Calculated properties

When SnZrTi2O8 (space group P422) is calculated with GGA-PBEsol, the conduction-band effective mass is 0.55 m0. We ran r2SCAN+SOC on Sc3TiSn2N2 (space group P3m1) and found that its calculated energy band gap is 0.00 eV. When A15 Nb₃Rh is calculated with PET-OMat-S (machine-learned potential), the volume per atom is 17.3 Å3/atom. Experimentally, it has a volume of 16.73 Å³/atom (diffraction). We ran GGA-PBEsol on Zr₂Ti₃Ge₄ (space group P2₁/c, no. 14) and found that its volume per atom is 16.7 Å3/atom. When Cu3Ag (space group Pm-3m) (on the lattice of Pt3Ag) is calculated with OFR2, the electronic density of states near the Fermi level (within about 0.2 eV) is 0.371 states/eV per atom and the average Fermi velocity is 8.939 10⁵ m/s. We ran r²SCAN on La₂BiAs (space group P4/mmm, no. 123) and found that its a-axis length is 4.553 angstrom, its c-axis lattice parameter is 6.444 angstrom, its ρ_calc is 6.981 g/cm3, its ⟨dNN⟩ is 3.220 angstrom, its minimum first-shell coordination distance d_min of As is 3.220 angstrom and its longest As–neighbour distance in the first coordination sphere is 3.222 angstrom. When LaFeCo (space group Imma, no. 74) is calculated with PBEsol+DMFT, the largest screened d-shell local moment in the paramagnetic phase is 1.964 μB, the instantaneous d-shell moment (maximum over sites) is 2.439 μB and the quasi-particle mass in units of the bare band mass is 3.756. We ran r2SCAN+D3(BJ)-ATM on C₆F₄Br₂ (space group P2₁/c, no. 14) (on the lattice of C6F4I2) (remark: doubtful) and found that its harmonic mean of the directional hole effective masses is 3.011 m0.